Calculated properties

At the r²SCAN+rVV10 level, orthorhombic Pd$_2$Se$_3$ in Pmmn, #59 shows a ρ$_{calc}$ of 6.31 g/cm3, an energy relative to competing phases of 35 meV atom⁻¹ and a cohesive energy of 3.71 eV atom⁻¹.

At the r2SCAN meta-GGA level, cubic GaNbOs$_2$ in Fm$\bar{3}$m, #225 shows an E$_{form}$ of -0.31 eV atom⁻¹.

According to HSEsol, tetragonal Ga$_8$Be$_{15}$MgCu$_8$Te$_{32}$ in P$\bar{4}$, #81 has a calculated electronic band gap of 1.63 eV.

According to r2SCAN meta-GGA, orthorhombic Ni$_3$Pr$_2$Ge$_5$ in Ibam, #72 has an average volume per atom of 17.3 Å^3/atom.

At the band alignment in G0W0 (on r²SCAN's bands) level, the (1 1 0) face of cubic TiSrO$_3$ in Pm$\bar{3}$m, #221 shows a quasiparticle ionisation energy (IE) from G_0W_0 of 7.25 eV and an electron affinity χ of the lowest-energy surface from G_0W_0 of 3.63 eV. In experiments on TiSrO3 (Pm-3m), the electron affinity is 3.9 eV. In experiments on TiSrO3 (cubic perovskite, Pm-3m), the ionisation energy is 7.5 eV ((001) face, photoelectron spectroscopy).

According to r²SCAN+U, orthorhombic V$_6$SrO$_{11}$ in Ama2, #40 has a site magnetic moment (max.) of 1.44 Bohr magnetons, a saturation magnetic polarisation J$_s$ of 0.37 T and an energy of the lowest non-ferromagnetic order relative to the ferromagnetic state of -13 meV per magnetic atom.

At the r2SCAN meta-GGA level, hexagonal AlMg$_{15}$ in P$\bar{6}$m2, #187 shows an E$_{form}$ of 0.01 eV atom⁻¹.

According to r2SCAN meta-GGA, orthorhombic AlZnHf in Cmmm, #65 has an average volume per atom of 17.0 Å^3/atom.

According to r²SCAN+rVV10, monoclinic Sb$_4$Te$_5$S in Cm, #8 has a ρ$_{calc}$ of 6.09 g/cm3, an energy relative to competing phases of 25 meV atom⁻¹ and a cohesive energy of 2.81 eV atom⁻¹.

At the r²SCANh level, orthorhombic ScBiSe$_3$ in Pnma, #62 shows an E$_{form}$ of -1.21 eV atom⁻¹.

According to PBE0, Ba8Sr23ScO32 in P4/mmm has an average volume per atom of 18.0 Å^3/atom.

At the r2SCAN meta-GGA level, rhombohedral Al$_2$CaAs$_2$ in R$\bar{3}$m, #166 shows a bulk modulus K of 64 GPa.

At the TASK level, trigonal GaSiO$_3$ in P$\bar{3}$1m, #162 shows a calculated min. direct gap minus E$_g$ (TASK mGGA) of 0.00 eV.

According to r2SCAN meta-GGA, rhombohedral Cu$_2$Rh$_3$ in R$\bar{3}$m, #166 has a shear elastic modulus of 99 GPa and a Young modulus of 258 GPa.

According to r²SCAN+U, tetragonal VBa$_3$O$_5$ in P4/ncc, #130 has a shear elastic modulus of 32 GPa and a Young modulus of 82 GPa.

According to r²SCAN+U, monoclinic Mo$_{12}$In$_{11}$SbO$_{48}$ in C2/m, #12 has an E$_{form}$ of -1.95 eV atom⁻¹.

According to RPBE, tetragonal MoTa$_4$C$_4$ in I4/m, #87 (compare: mixture) has a volume V from the Hammer–Hansen–Nørskov functional (RPBE) of 12.17 Å^3/atom and a RPBE formation energy of -0.519 eV atom⁻¹.

According to r2SCAN meta-GGA, monoclinic W$_2$NaK$_3$O$_8$ in C2/c, #15 has a net magnetic moment μ of 0.00 Bohr magnetons per atom.

At the DD-r²SCANH with spin-orbit coupling level, monoclinic BiLuSrBaO$_6$ in Pc, #7 shows a calculated electronic band gap of 4.23 eV.

At the r2SCAN meta-GGA level, the (1 1 0) face of cubic RuSi$_{26}$C$_{27}$ in F$\bar{4}$3m, #216 shows a surface energy γ of 3.10 J m⁻².

At the r²SCAN+rVV10 level, cubic TaCu$_3$Te$_4$ in P$\bar{4}$3m, #215 shows an average volume per atom of 26.5 Å^3/atom.

At the r²SCAN+rVV10 level, orthorhombic RhNbP in Pnma, #62 shows a calculated electronic band gap of 0.00 eV. Measurements on RhNbP (Pnma) find a band gap of 0 eV (C37 (Co2Si type), a metal, no gap).

At the a search for surface states (r²SCAN+rVV10) level, CdAlSbSe in R3m shows a calculated extension of empty surface states into the gap from the conduction band edge of 0.00 eV, a calculated extent of occupied surface states into the band gap of 0.00 eV and a calculated part of the energy gap E$_g$ taken up by surface states of 0.00 eV.

According to r2SCAN meta-GGA, the (1 1 2) face of tetragonal SnSiS$_4$ in I$\bar{4}$, #82 has a surface energy γ of 0.41 J m⁻².

According to OFR2, tetragonal Pt$_2$Cr in I4/mmm, #139 has a site magnetic moment (max.) of 2.35 Bohr magnetons, a saturation magnetic polarisation J$_s$ of 0.00 T, an absolute DOS spin polarization at E$_F$ of 0.00 % and an energy of the lowest non-ferromagnetic order relative to the ferromagnetic state of -382 meV per magnetic atom.

At the r2SCAN meta-GGA level, orthorhombic AlGa$_2$N$_3$ in Imm2, #44 shows a shear elastic modulus of 119 GPa and a Young modulus of 297 GPa.

According to HSEsol, cubic Zn$_7$CdMg$_{24}$Te$_{32}$ in P$\bar{4}$3m, #215 has a calculated electronic band gap of 2.71 eV.

At the r²SCANh level, MoIn3Al8Sb12 in P1 shows an average volume per atom of 30.6 Å^3/atom.

According to r2SCAN meta-GGA, spinel Rh$_2$NiS$_4$ has a site magnetic moment (max.) of 0.54 Bohr magnetons, a saturation magnetic polarisation J$_s$ of 0.00 T, an absolute DOS spin polarization at E$_F$ of 0.00 % and an energy of the lowest non-ferromagnetic order relative to the ferromagnetic state of -5 meV per magnetic atom.

At the r2SCAN meta-GGA level, orthorhombic SnCa$_2$S$_4$ in Cmmm, #65 shows a bulk modulus K of 46 GPa.

According to the study of adsorption in HSE06+D4 (starting from r²SCAN's structures), the (0001) face of rhombohedral SnPd$_2$K in R$\bar{3}$m, #166 has a HSE06+D4 adsorption energy of hydrogen of -0.01 eV, a ΔE$_{ads}$(CO) at the HSE06-D4 level of -1.00 eV and a HSE06+D4 adsorption energy difference ΔE_H* − ΔE_CO* of 0.99 eV.

According to r²SCANh, monoclinic Ti$_{15}$MnSr$_4$Ba$_{12}$O$_{48}$ in Cm, #8 has a calculated electronic band gap of 3.40 eV.